{"compound": "InSbSe", "space_group": "Cm", "method": "r2SCAN+rVV10", "bulk over shear modulus": 1.87, "longitudinal sound speed [km/s]": 2.66, "transverse sound speed [km/s]": 1.49, "mean sound speed [km/s]": 1.65, "Debye temperature [K]": 153, "minimum lattice thermal conductivity [W/(m K)]": 0.30}
{"compound": "BaGeTeO6", "space_group": "P312", "method": "r2SCAN", "bulk over shear modulus": 2.15, "longitudinal sound speed [km/s]": 5.63, "transverse sound speed [km/s]": 3.02, "mean sound speed [km/s]": 3.37, "Debye temperature [K]": 409, "minimum lattice thermal conductivity [W/(m K)]": 1.1}
{"compound": "Ca4AgGa3", "space_group": "Pmm2", "method": "r2SCAN", "remark": "metallic, and in good metals electrons carry most of the heat", "bulk over shear modulus": 1.80, "longitudinal sound speed [km/s]": 4.21, "transverse sound speed [km/s]": 2.38, "mean sound speed [km/s]": 2.64, "Debye temperature [K]": 265, "minimum lattice thermal conductivity [W/(m K)]": 0.56}
{"compound": "Pd2AuF8", "space_group": "C2/m", "method": "r2SCAN", "bulk over shear modulus": 2.65, "longitudinal sound speed [km/s]": 3.27, "transverse sound speed [km/s]": 1.64, "mean sound speed [km/s]": 1.84, "Debye temperature [K]": 225, "minimum lattice thermal conductivity [W/(m K)]": 0.62}
{"compound": "Pd4AgGa", "space_group": "Cmmm", "method": "r2SCAN", "remark": "metallic, and in good metals electrons carry most of the heat", "bulk over shear modulus": 3.93, "longitudinal sound speed [km/s]": 4.43, "transverse sound speed [km/s]": 1.93, "mean sound speed [km/s]": 2.18, "Debye temperature [K]": 263, "minimum lattice thermal conductivity [W/(m K)]": 0.76}
{"compound": "C4H12AgNS5", "space_group": "Cc", "method": "r2SCAN+rVV10", "bulk over shear modulus": 2.70, "longitudinal sound speed [km/s]": 3.03, "transverse sound speed [km/s]": 1.51, "mean sound speed [km/s]": 1.70, "Debye temperature [K]": 219, "minimum lattice thermal conductivity [W/(m K)]": 0.64}
{"compound": "Mg2Ti3O8", "space_group": "C2/m", "method": "r2SCAN", "bulk over shear modulus": 3.45, "longitudinal sound speed [km/s]": 7.58, "transverse sound speed [km/s]": 3.47, "mean sound speed [km/s]": 3.91, "Debye temperature [K]": 525, "minimum lattice thermal conductivity [W/(m K)]": 1.6}
{"compound": "Hf2TaGe6", "space_group": "C222", "method": "r2SCAN", "remark": "metallic, and in good metals electrons carry most of the heat", "bulk over shear modulus": 1.31, "longitudinal sound speed [km/s]": 5.14, "transverse sound speed [km/s]": 3.16, "mean sound speed [km/s]": 3.49, "Debye temperature [K]": 404, "minimum lattice thermal conductivity [W/(m K)]": 0.97}
{"compound": "AgBi2Se3Cl", "space_group": "P2_1/m", "method": "r2SCAN+rVV10", "bulk over shear modulus": 2.70, "longitudinal sound speed [km/s]": 3.17, "transverse sound speed [km/s]": 1.58, "mean sound speed [km/s]": 1.77, "Debye temperature [K]": 179, "minimum lattice thermal conductivity [W/(m K)]": 0.41}
{"compound": "La2CoMnO6", "space_group": "P2_1/c", "method": "r2SCAN+U", "bulk over shear modulus": 2.14, "longitudinal sound speed [km/s]": 6.26, "transverse sound speed [km/s]": 3.36, "mean sound speed [km/s]": 3.75, "Debye temperature [K]": 490, "minimum lattice thermal conductivity [W/(m K)]": 1.4}
{"compound": "In4Te3", "space_group": "Pnnm", "method": "r2SCAN+rVV10", "bulk over shear modulus": 1.75, "longitudinal sound speed [km/s]": 2.95, "transverse sound speed [km/s]": 1.68, "mean sound speed [km/s]": 1.87, "Debye temperature [K]": 175, "minimum lattice thermal conductivity [W/(m K)]": 0.35}
{"compound": "MnIr5", "space_group": "Amm2", "method": "r2SCAN", "remark": "metallic, and in good metals electrons carry most of the heat", "bulk over shear modulus": 2.23, "longitudinal sound speed [km/s]": 5.01, "transverse sound speed [km/s]": 2.65, "mean sound speed [km/s]": 2.97, "Debye temperature [K]": 366, "minimum lattice thermal conductivity [W/(m K)]": 0.99}
{"compound": "Sr3MnFeO7", "space_group": "I4mm", "method": "r2SCAN+U", "bulk over shear modulus": 1.64, "longitudinal sound speed [km/s]": 6.92, "transverse sound speed [km/s]": 4.02, "mean sound speed [km/s]": 4.46, "Debye temperature [K]": 575, "minimum lattice thermal conductivity [W/(m K)]": 1.6}
{"compound": "Zr2ZnP", "space_group": "P21/m", "method": "r2SCAN", "remark": "metallic, and in good metals electrons carry most of the heat", "bulk over shear modulus": 1.60, "longitudinal sound speed [km/s]": 6.20, "transverse sound speed [km/s]": 3.62, "mean sound speed [km/s]": 4.01, "Debye temperature [K]": 460, "minimum lattice thermal conductivity [W/(m K)]": 1.1}
{"compound": "ScAu2Zn2Ga", "space_group": "P-3m1", "method": "r2SCAN", "remark": "metallic, and in good metals electrons carry most of the heat", "bulk over shear modulus": 7.66, "longitudinal sound speed [km/s]": 3.42, "transverse sound speed [km/s]": 1.14, "mean sound speed [km/s]": 1.30, "Debye temperature [K]": 150, "minimum lattice thermal conductivity [W/(m K)]": 0.48}
{"compound": "Mn3Ni3As2P", "space_group": "P-62m", "method": "r2SCAN", "remark": "metallic, and in good metals electrons carry most of the heat", "bulk over shear modulus": 2.00, "longitudinal sound speed [km/s]": 5.25, "transverse sound speed [km/s]": 2.87, "mean sound speed [km/s]": 3.21, "Debye temperature [K]": 405, "minimum lattice thermal conductivity [W/(m K)]": 1.1}
{"compound": "KBeCl3", "space_group": "C2/m", "method": "r2SCAN+rVV10", "bulk over shear modulus": 1.88, "longitudinal sound speed [km/s]": 3.89, "transverse sound speed [km/s]": 2.17, "mean sound speed [km/s]": 2.42, "Debye temperature [K]": 252, "minimum lattice thermal conductivity [W/(m K)]": 0.56}
{"compound": "BaIrAl4", "space_group": "Pmma", "method": "r2SCAN", "remark": "metallic, and in good metals electrons carry most of the heat", "bulk over shear modulus": 1.47, "longitudinal sound speed [km/s]": 4.56, "transverse sound speed [km/s]": 2.72, "mean sound speed [km/s]": 3.02, "Debye temperature [K]": 322, "minimum lattice thermal conductivity [W/(m K)]": 0.72}
{"compound": "CaIr4Sb12", "space_group": "Im-3", "method": "r2SCAN", "remark": "metallic, and in good metals electrons carry most of the heat", "bulk over shear modulus": 1.79, "longitudinal sound speed [km/s]": 4.42, "transverse sound speed [km/s]": 2.50, "mean sound speed [km/s]": 2.78, "Debye temperature [K]": 286, "minimum lattice thermal conductivity [W/(m K)]": 0.62}
{"compound": "Dy3NiGaS7", "space_group": "P63", "method": "r2SCAN", "bulk over shear modulus": 1.78, "longitudinal sound speed [km/s]": 4.58, "transverse sound speed [km/s]": 2.60, "mean sound speed [km/s]": 2.89, "Debye temperature [K]": 316, "minimum lattice thermal conductivity [W/(m K)]": 0.73}
{"compound": "Cr3Nb5Se20", "space_group": "Pm", "method": "r2SCAN+rVV10", "remark": "metallic, and in good metals electrons carry most of the heat", "bulk over shear modulus": 1.54, "longitudinal sound speed [km/s]": 3.57, "transverse sound speed [km/s]": 2.11, "mean sound speed [km/s]": 2.33, "Debye temperature [K]": 248, "minimum lattice thermal conductivity [W/(m K)]": 0.55}
{"compound": "Sr6Ti3MoO14", "space_group": "Pmm2", "method": "r2SCAN+U", "remark": "metallic, and in good metals electrons carry most of the heat", "bulk over shear modulus": 1.73, "longitudinal sound speed [km/s]": 7.25, "transverse sound speed [km/s]": 4.15, "mean sound speed [km/s]": 4.61, "Debye temperature [K]": 581, "minimum lattice thermal conductivity [W/(m K)]": 1.6}
{"compound": "BaLaInO4", "space_group": "P2_1/c", "method": "r2SCAN", "bulk over shear modulus": 2.35, "longitudinal sound speed [km/s]": 5.09, "transverse sound speed [km/s]": 2.65, "mean sound speed [km/s]": 2.97, "Debye temperature [K]": 349, "minimum lattice thermal conductivity [W/(m K)]": 0.90}
{"compound": "ZrTa4Nb", "space_group": "P-3m1", "method": "r2SCAN", "remark": "metallic, and in good metals electrons carry most of the heat", "bulk over shear modulus": 3.45, "longitudinal sound speed [km/s]": 4.23, "transverse sound speed [km/s]": 1.93, "mean sound speed [km/s]": 2.18, "Debye temperature [K]": 244, "minimum lattice thermal conductivity [W/(m K)]": 0.64}
{"compound": "Y2FeRh2Ir2B4", "space_group": "Fmmm", "method": "r2SCAN", "remark": "metallic, and in good metals electrons carry most of the heat", "bulk over shear modulus": 1.75, "longitudinal sound speed [km/s]": 6.03, "transverse sound speed [km/s]": 3.43, "mean sound speed [km/s]": 3.82, "Debye temperature [K]": 483, "minimum lattice thermal conductivity [W/(m K)]": 1.3}
{"compound": "ScCrCo2Sb2", "space_group": "Pmn2_1", "method": "r2SCAN", "remark": "metallic, and in good metals electrons carry most of the heat", "bulk over shear modulus": 1.52, "longitudinal sound speed [km/s]": 5.04, "transverse sound speed [km/s]": 2.98, "mean sound speed [km/s]": 3.30, "Debye temperature [K]": 377, "minimum lattice thermal conductivity [W/(m K)]": 0.90}
{"compound": "Hf3RhPd2Ga3", "space_group": "P-6", "method": "r2SCAN", "remark": "metallic, and in good metals electrons carry most of the heat", "bulk over shear modulus": 2.13, "longitudinal sound speed [km/s]": 4.78, "transverse sound speed [km/s]": 2.57, "mean sound speed [km/s]": 2.87, "Debye temperature [K]": 333, "minimum lattice thermal conductivity [W/(m K)]": 0.84}
{"compound": "Sc5TiC4", "space_group": "C2/m", "method": "r2SCAN", "remark": "metallic, and in good metals electrons carry most of the heat", "bulk over shear modulus": 1.41, "longitudinal sound speed [km/s]": 7.99, "transverse sound speed [km/s]": 4.83, "mean sound speed [km/s]": 5.34, "Debye temperature [K]": 645, "minimum lattice thermal conductivity [W/(m K)]": 1.6}
{"compound": "GeTe", "space_group": "Pmmn", "method": "r2SCAN+rVV10", "bulk over shear modulus": 1.08, "longitudinal sound speed [km/s]": 3.59, "transverse sound speed [km/s]": 2.32, "mean sound speed [km/s]": 2.54, "Debye temperature [K]": 253, "minimum lattice thermal conductivity [W/(m K)]": 0.51, "measured": "GeTe (R3m): longitudinal speed of sound 3.3 km/s (polycrystal, resonant ultrasound spectroscopy), transverse speed of sound 1.8 km/s (polycrystal, resonant ultrasound spectroscopy), mean speed of sound 2.19 km/s (polycrystal, 295 K, ultrasonic pulse-echo), Debye temperature 166 K (calorimetric, from liquid-helium-range heat capacity)"}
{"compound": "LaFe2Ga", "space_group": "Pmma", "method": "r2SCAN", "remark": "metallic, and in good metals electrons carry most of the heat", "bulk over shear modulus": 1.86, "longitudinal sound speed [km/s]": 4.29, "transverse sound speed [km/s]": 2.40, "mean sound speed [km/s]": 2.67, "Debye temperature [K]": 299, "minimum lattice thermal conductivity [W/(m K)]": 0.71}
{"compound": "Y2PtAgGa4", "space_group": "Amm2", "method": "r2SCAN", "remark": "metallic, and in good metals electrons carry most of the heat", "bulk over shear modulus": 1.71, "longitudinal sound speed [km/s]": 4.69, "transverse sound speed [km/s]": 2.69, "mean sound speed [km/s]": 2.99, "Debye temperature [K]": 335, "minimum lattice thermal conductivity [W/(m K)]": 0.80}
{"compound": "Bi2FeSnO6", "space_group": "P2_1/c", "method": "r2SCAN+U", "bulk over shear modulus": 2.61, "longitudinal sound speed [km/s]": 5.04, "transverse sound speed [km/s]": 2.54, "mean sound speed [km/s]": 2.85, "Debye temperature [K]": 360, "minimum lattice thermal conductivity [W/(m K)]": 1.0}